Calculated properties

* calcium oxide: r²SCAN formation energy -3.23 eV per atom; vs experiment: formation enthalpy = -635 kJ/mol (298 K, Kubaschewski thermochemical tables)
* La3Y9Sc7Ga12SbO48 in R3: r²SCAN formation energy -3.15 eV per atom
* AgZn₂InSe₄ in I-4: r2SCAN+rVV10 formation energy -0.65 eV per atom
* MgInAlS₄ in I-4: r2SCAN+rVV10 formation energy -1.20 eV per atom
* Fe2TiAl in Fm-3m: r²SCAN formation energy -0.26 eV per atom
* trisodium phosphate in R3c: r²SCAN formation energy -2.34 eV per atom; vs experiment: Na3PO4 (tetragonal, P-421c): formation enthalpy = -1917 kJ/mol (298 K)
* AlBS₃ in Cc: r2SCAN+rVV10 formation energy -0.79 eV per atom
* La2MnO4 in P42/ncm: r2SCAN+U formation energy -3.19 eV per atom